Calculated properties

Calculations on monoclinic YSc6InN8 (C2/m, No. 12) with r²SCAN yield a lattice constant a of 10.24 Å, a lattice constant b of 4.589 Å and a lattice constant c of 9.116 Å.
With HSE, we obtain for orthorhombic GaAl2As3 (Cmc2_1, No. 36) a lattice constant a of 12.03 Å, a lattice constant b of 6.942 Å, a lattice constant c of 6.594 Å, a density of 4.203 g/cm³, a mean distance to the nearest neighbour of 2.457 Å and a shortest distance between two atoms of 2.457 Å.
With r²SCAN, we obtain for a Pb substitutional on Ga (6-fold site) in orthorhombic KGa3 (F222, No. 22) (1 in 18) a lattice constant a of 8.952 Å, a lattice constant b of 9.026 Å, a lattice constant c of 14.77 Å, a mean distance from the doped site to its 6 nearest neighbours of 2.926 Å and a change in volume per atom of 4.219 %.
Calculations on Fe substituting for Mo (12-fold site) in Mo3Al8 (C2/m) (1 in 9) with r²SCAN yield a lattice constant a of 9.130 Å, a lattice constant b of 3.628 Å, a lattice constant c of 10.04 Å, a mean distance from the doped site to its 12 nearest neighbours of 2.747 Å and a change in volume per atom of -0.557 %.
Calculations on rhombohedral NdTlS2 (R-3m, No. 166) with GGA-PBEsol (remark: doubtful: the cells may be in different spin or electronic states, so their differences needn't come from the stated change) yield a lattice constant a of 4.093 Å and a lattice constant c of 21.78 Å. Experiment gives NdTlS2 (R-3m) a = 4.129, c = 22.22 Å (diffraction).
Calculations on rhombohedral MnPt2Sn4 (R-3m, No. 166) with r²SCAN yield a lattice constant a of 4.373 Å and a lattice constant c of 27.38 Å.
With HSE, we obtain for a Be substitutional on Si in reidite (zirconium silicate) (1 in 4) a lattice constant a of 4.737 Å, a lattice constant c of 10.47 Å, a mean distance from the doped site to its 4 nearest neighbours of 1.674 Å and a change in volume per atom of 0.077 %.
Calculations on Cs2TlAs (Amm2) with HSE yield a lattice constant a of 4.465 Å, a lattice constant b of 5.744 Å, a lattice constant c of 14.02 Å, a density of 5.035 g/cm³, a mean distance to the nearest neighbour of 3.317 Å and a shortest distance between two atoms of 2.797 Å.
With r²SCAN, we obtain for a Si substitutional on Ga in tetragonal Li2InGaSe4 (I-4, No. 82) (1 in 5) a lattice constant a of 5.930 Å, a lattice constant c of 11.37 Å, a mean distance from the doped site to its 4 nearest neighbours of 2.305 Å and a change in volume per atom of 0.677 %.
Calculations on tetragonal lithium hexafluoroplatinate(IV) (P4_2/mnm, No. 136) with r²SCAN yield a lattice constant a of 4.624 Å and a lattice constant c of 9.117 Å. When Li2PtF6 (P42/mnm) is measured, a = 4.65, c = 9.14 Å (trirutile).
Calculations on a Sn substitutional on Ta (site 2 of 2) in orthorhombic HfTa2NbC4 (Pmm2, No. 25) (1 in 8) with r²SCAN yield a lattice constant a of 3.199 Å, a lattice constant b of 4.524 Å, a lattice constant c of 6.408 Å, a mean distance from the doped site to its 6 nearest neighbours of 2.288 Å and a change in volume per atom of 1.204 %.
With HSE, we obtain for a Fe substitutional on Al in orthorhombic yttrium orthoaluminate (1 in 8) a lattice constant a of 5.368 Å, a lattice constant b of 7.392 Å, a lattice constant c of 5.182 Å, a mean distance from the doped site to its 6 nearest neighbours of 1.989 Å and a change in volume per atom of 1.503 %.
With GGA-PBEsol, we obtain for a Cu substitutional on Fe in cubic NbFe2 (Fd-3m, No. 227) (1 in 16) a lattice constant a of 6.704 Å, a mean distance from the doped site to its 6 nearest neighbours of 2.406 Å and a change in volume per atom of 0.707 %.
Calculations on tetragonal LaRuIrP2 (P4/nmm, No. 129) with r²SCAN yield a lattice constant a of 4.226 Å and a lattice constant c of 9.508 Å.
With r²SCAN, we obtain for a Re substitutional on Mg in α-magnesium sesquicarbide (6.25% Re) a lattice constant a of 5.254 Å, a lattice constant b of 6.440 Å, a lattice constant c of 3.677 Å, a mean distance from the doped site to its 5 nearest neighbours of 2.098 Å and a change in volume per atom of -0.679 %.
With HSE, we obtain for Cs4In2S5 (P-1) a lattice constant a of 7.962 Å, a lattice constant b of 9.872 Å and a lattice constant c of 11.23 Å. Experimentally, Cs4In2S5 (P-1) has a = 9.687, b = 11.155, c = 7.788 Å (single crystal, 123 K, single-crystal X-ray diffraction, on the paper's own axes).
With r²SCAN, we obtain for tetragonal IrPdZnSn (I-4m2, No. 119) a lattice constant a of 4.156 Å and a lattice constant c of 7.202 Å.
Calculations on orthorhombic K3F2Br (Immm, No. 71) with HSE yield a lattice constant a of 4.344 Å, a lattice constant b of 5.283 Å and a lattice constant c of 13.55 Å.
With r²SCAN, we obtain for a Cr substitutional on Al in rhombohedral Al6Ge5 (R-3c, No. 167) (1 in 24) a lattice constant a of 11.46 Å, a lattice constant c of 11.66 Å, a mean distance from the doped site to its 5 nearest neighbours of 2.692 Å and a change in volume per atom of -0.221 %.
Calculations on SrCu (Pnma) with r²SCAN yield a lattice constant a of 16.65 Å, a lattice constant b of 4.349 Å and a lattice constant c of 6.252 Å.
Calculations on a vanadium substitutional on Sb (3-fold site) in stibnite antimony trisulfide (Pnma, No. 62) (12.5% V) with r2SCAN+rVV10 yield a lattice constant a of 11.79 Å, a lattice constant b of 3.793 Å, a lattice constant c of 10.75 Å, a mean distance from the doped site to its 3 nearest neighbours of 2.446 Å and a change in volume per atom of -2.637 %.
Calculations on a P substitutional on C (next to 1 Si, 2 Ti and 1 W) in monoclinic WTi2SiC4 (Pm, No. 6) (1 in 16) with r²SCAN yield a lattice constant a of 5.791 Å, a lattice constant b of 3.248 Å, a lattice constant c of 10.78 Å, a mean distance from the doped site to its 4 nearest neighbours of 2.328 Å and a change in volume per atom of 2.634 %.
With r²SCAN, we obtain for tetragonal Cd4MnS4Se (I-4, No. 82) a lattice constant a of 9.278 Å and a lattice constant c of 5.863 Å.
Calculations on Ru2Co4Cu (P3m1) with r²SCAN yield a lattice constant a of 2.588 Å and a lattice constant c of 28.69 Å.
With r²SCAN, we obtain for a Ta substitutional on Re (site 1 of 2) in orthorhombic Re3MoO12 (Pmmm, No. 47) (1 in 6) a lattice constant a of 3.825 Å, a lattice constant b of 5.341 Å, a lattice constant c of 10.69 Å, a mean distance from the doped site to its 6 nearest neighbours of 1.959 Å and a change in volume per atom of 1.702 %.
With r²SCAN, we obtain for a Nb substitutional on Ta in orthorhombic TaTi3Si2Ge2 (Pmm2, No. 25) (1 in 4) a lattice constant a of 3.632 Å, a lattice constant b of 4.548 Å, a lattice constant c of 7.499 Å, a mean distance from the doped site to its 12 nearest neighbours of 2.834 Å and a change in volume per atom of 0.057 %.
Calculations on an Al substitutional on Sn (site 1 of 2) in monoclinic ZrSn3Se8 (P2/m, No. 10) (1 in 9) with r2SCAN+D3(BJ) yield a lattice constant a of 8.878 Å, a lattice constant b of 3.795 Å, a lattice constant c of 9.166 Å, a mean distance from the doped site to its 6 nearest neighbours of 2.598 Å and a change in volume per atom of -2.364 %.
Calculations on tetragonal MnZn3Te4 (P-42m, No. 111) with GGA-PBEsol yield a lattice constant a of 6.104 Å and a lattice constant c of 6.077 Å.
With HSE, we obtain for B-Ta2O5 (C2/c) a lattice constant a of 12.81 Å, a lattice constant b of 4.874 Å, a lattice constant c of 5.539 Å and a β of the conventional cell of 103.5 °. When it is measured, a = 12.785, b = 4.854, c = 5.528 Å (X-ray powder diffraction, on the paper's own axes).
Calculations on a Se substitutional on Te (next to 1 Pt and 2 Sn) in monoclinic SnPtS2Te2 (Pm, No. 6) (25% Se) with HSE06+D3 yield a lattice constant a of 5.867 Å, a lattice constant b of 3.787 Å, a lattice constant c of 6.495 Å, a mean distance from the doped site to its 3 nearest neighbours of 2.622 Å and a change in volume per atom of -1.493 %.
Calculations on MgCd2HgTe4 (Amm2) with r²SCAN yield a lattice constant a of 4.632 Å, a lattice constant b of 9.235 Å and a lattice constant c of 13.07 Å.
Calculations on hexagonal TiCoSi (P-62m, No. 189) with r²SCAN yield a lattice constant a of 5.975 Å, a lattice constant c of 3.702 Å, a density of 5.869 g/cm³, a mean distance to the nearest neighbour of 2.399 Å and a mean distance from Co to its 12 nearest neighbours of 2.614 Å.